At the DFT-PBEsol level, Al2 B1 Ga1 Sb4 [Pm] shows a formation energy per atom of 0.09 eV/atom. At the rev-vdW-DF2 level, ordered InTe₀.₅Se₀.₅ [R3m] shows a Hill shear modulus of 12.65 GPa, an E_VRH of 32.16 GPa, a stiffness matrix element C11 of 54.69 GPa, a stiffness matrix element C12 of 17.24 GPa, a stiffness matrix element C13 of 12.30 GPa and a stiffness matrix element C33 of 29.08 GPa. According to MACE-MPA-0 (machine-learned potential), La2Co4Ge3As [Amm2] has a Hill shear modulus of 59.84 GPa, an E_VRH of 151.5 GPa, a Hill-averaged Poisson ratio of 0.266, a longitudinal sound speed in the polycrystalline material of 4.891 km/s, a speed of sound (shear waves, polycrystal) of 2.763 km/s and a Debye characteristic temperature from elastic data of 355.3 K. At the DFT (LDA) level, Pt2 Te1 Y2 [P6̄m2] shows a formation energy per atom of -1.10 eV/atom. At the DFT-r2SCAN level, Ag2 Al2 Mg1 [C2/m] (+3.6% biaxial strain parallel to (001)) shows a near-Fermi-level density of states (DOS, window half-width ≈ 0.2 eV) of 0.224 states/eV per atom and an average in-plane stress (tensile positive) of 3.986 GPa. According to N12, Zr2GaC [R-3m] has a near-Fermi-level density of states (DOS, window half-width ≈ 0.2 eV) of 0.335 states/eV per atom, a mean magnitude of the group velocity on the Fermi surface of 5.109 10⁵ m/s, an orientationally averaged unscreened plasma frequency of 4.083 eV, a basal-plane Drude plasma energy ħω_p of 4.650 eV, an intraband plasma energy for polarisation parallel to the c axis of 2.601 eV and a direction-averaged ρλ of 17.21 10⁻¹⁶ Ω m². According to AM05, Al1 Cu1 Pt1 Ti1 [F4̄3m] has a formation energy per atom of -0.71 eV/atom. At the DFT-PBEsol level, Rh2 Ta1 [Cmmm] (-0.8% biaxial strain parallel to (001)) (remark: without LO-TO splitting) shows a highest optical phonon frequency at Γ of 242 cm⁻¹. At the SevenNet-0 (machine-learned potential) level, Pd1 Rh2 Si2 [P4/mbm] shows a formation energy per atom of -0.76 eV/atom. According to BEEF-vdW, ordered K₀.₂₅Rb₀.₇₅TlS [P3m1] has a hole effective mass m_h* harmonically averaged over directions of 1.498 m₀ and an energy relative to the composition-weighted average of RbTlS and KTlS in their P3m1 forms of 0.585 meV per atom. According to PBEsol+DMFT, Cr1 La2 Mo1 O8 [C2] (uniaxial [001] strain of +3%) has a maximum dynamically screened moment of a d shell in the paramagnetic state of 1.844 μB and a largest instantaneous d-electron local moment of 2.237 μB. According to HSE03, C4 Hf1 Mo1 Si2 [P3m1] has a cell volume per atom of 12.3 Å3/atom. At the DFT-r2SCAN level, Cd3 Pt1 [Pmmm] (same cell size and shape as PtAu₃) shows an electrical resistivity at 300 K of 4.5 micro-ohm cm. At the DFT-r2SCAN level, Ag1 Ba1 Sc1 Se1 Te2 [Cmcm] shows a mean interatomic distance between tellurium and its 3 nearest neighbouring atoms of 2.909 Å. According to DFT-r2SCAN, Ge3 Pb1 Si1 [Imm2] (same cell size and shape as SnGe₃Si) (remark: without LO-TO splitting) has a highest optical phonon frequency at Γ of 447 cm⁻¹. At the HISS+SOC level, Cd1 K2 S4 Sn1 [I4̄] (under an applied pressure of 1 GPa) shows a calculated band gap E_g of 3.38 eV. In the lab, Cd1 K2 S4 Sn1 (monoclinic) at ambient pressure shows a band gap of 2.2 eV. At the MACE-MPA-0 (machine-learned potential) level, Cs3 S2 Se2 Ta1 [Fmm2] (-2% biaxial strain parallel to (001)) shows a cell volume per atom of 38.6 Å3/atom. According to MS0, C1 Sc3 Sn1 [Pm3̄m] has a cell volume per atom of 18.7 Å3/atom. According to DFT-r2SCAN, indium phosphate [I4̄] has a calculated band gap E_g of 4.10 eV. When InPO4 (orthorhombic, Cmcm) is measured, the band gap is 4.5 eV. At the SevenNet-0 (machine-learned potential) level, Al1 Fe1 La2 O6 [I4/m] (-1.5% biaxial strain parallel to (001)) (remark: not the ground state) shows a lowest zone-center optical phonon frequency (negative if imaginary) of -84.38 cm⁻¹. At the DFT-PBEsol level, ordered PbGeSe₀.₅Te₁.₅ [R3̄m] shows a formation energy per atom of -0.23 eV/atom. At the r²SCAN+D4 level, In2Br5Cl [P1] shows a ⟨ε_∞⟩ of 3.617 and a long-wavelength refractive index n_∞ averaged over polarisation directions of 1.902. According to PET-OMat-S (machine-learned potential), nickel pyroarsenate [C2/m] (under an applied pressure of 15 GPa) has a cell volume per atom of 10.9 Å3/atom. Experimentally, Ni2As2O7 (P1) at ambient pressure has a volume of 11.44 Å³/atom (295 K, diffraction). At the DFT (LDA) level, Al1 B3 P2 Sb2 [Cmm2] (under an applied pressure of 3 GPa) shows a cell volume per atom of 16.0 Å3/atom. According to r²SCANh+SOC, Ti2CN4 [P-3m1] has a cell volume per atom of 10.4 Å3/atom. According to DFT-HSE06, MgCdSeS [Pmm2] (remark: without LO-TO splitting) has a highest optical phonon frequency at Γ of 276 cm⁻¹. At the DFT-r2SCAN level, ordered Cd₀.₅Hg₀.₂₅Mg₀.₂₅Se [Pmm2] shows a formation energy per atom of -0.81 eV/atom. According to DFT-PBEsol, Au1 Ir1 S2 [R3̄m] has a lowest zone-center optical phonon frequency (negative if imaginary) of 79.09 cm⁻¹, a ⟨ε_∞⟩ of 12.51, an α_V/3 (300 K) of 3.182 ppm/K, a basal-plane linear expansion coefficient α_⊥ at room temperature of 0.656 ppm/K, a c-axis coefficient of thermal expansion (CTE) at room temperature of 8.233 ppm/K and an average Grüneisen parameter at room temperature of 0.634. At the PET-MAD-S 1.6 (machine-learned potential) level, ordered K₀.₅Rb₁.₅TlI₃ [C2] shows a formation energy per atom of -1.53 eV/atom. According to DFT (LDA), chalcopyrite magnesium silicon nitride has a calculated E_g^dir of 3.568 eV. Experimentally, MgSiN2 (Pna21) has a smallest direct gap of 6.35 eV (film, optical transmittance). At the DFT-HSE06 level, SrRu2GeAs [I4mm] shows a lowest zone-center optical phonon frequency (negative if imaginary) of 118.8 cm⁻¹. At the HSEsol level, Ga1 Sc2 Ti1 [P4/mmm] shows a stiffness matrix element C13 of 79.08 GPa, a stiffness matrix element C33 of 111.6 GPa, a stiffness matrix element C44 of 100.8 GPa, a Hill-averaged Poisson ratio of 0.248, a longitudinal sound speed in the polycrystalline material of 5.993 km/s and a speed of sound (shear waves, polycrystal) of 3.471 km/s.